DFT results

1. hexagonal Gd2O3 (P-3m1), -4.5% uniaxial strain along [1-100], other dimensions held: rigid-ion Morse (force field) lowest ω_opt(Γ) (< 0 if imaginary) 93.69 cm⁻¹
2. Al2PCl2Br (P2/m), under +1.5% shear between [001] and [010]: HSEsol (remark: doubtful: the cell may not be fully relaxed) calculated smallest direct gap 2.683 eV
3. SiSn (Fm-3m): PBEsol volume per atom 21.7 Å³ per atom
4. Ni6GaSn (P-6m2), +1.2% isotropic strain within the (0001) plane: r2SCAN (remark: doubtful) density of electronic states g(E) within roughly 0.2 eV on either side of the Fermi level 0.782 states/eV per atom
5. CdMgZn2Te4 (Pmm2), uniaxial [010] strain of +3%: PBE volume per atom 32.7 Å³ per atom
6. HfTi4V2N7 (R3m): SevenNet-l3i5 (machine-learned potential) G_Hill 110.6 GPa, VRH Young's modulus 297.4 GPa, elastic stiffness c11 458.2 GPa, elastic stiffness c12 256.3 GPa, elastic stiffness c13 249.5 GPa, elastic stiffness c33 445.8 GPa
7. Nb2O5 (P2/m): r2SCAN ΔE relative to I4/mmm -137.4 meV/atom
8. Nd2FeAs2 (Ibam): PBE formation energy per atom -0.94 eV per atom
9. Sn2GeSe3 (P-3m1), -2.25% isotropic strain within the (0001) plane: HSE06 calculated bandgap 0.00 eV
10. Bi2TiFeO6 (Amm2): r2SCAN hole effective mass (harmonic mean over directions) 2.349 m0, max. atomic spin moment ms 3.588 μ_B
11. Rb2Cu2Cl3Br3 (Cm): CHGNet 0.3.0 (machine-learned potential) volume per atom 28.0 Å³ per atom
12. wurtzite InSb: PBEsol a-axis length 4.600 Å, cell parameter along the c axis 7.568 Å, crystal density 5.666 g/cc, mean distance to the closest neighbouring atom 2.822 Å, minimum distance from In to its nearest neighbors 2.822 Å, largest In–ligand distance in the first coordination shell 2.830 Å [lab value: InSb (F-43m): density 5.78 g/cm³ (300 K); InSb (P63mc): a = 4.571, c = 7.522 Å (nanostructure, X-ray diffraction)]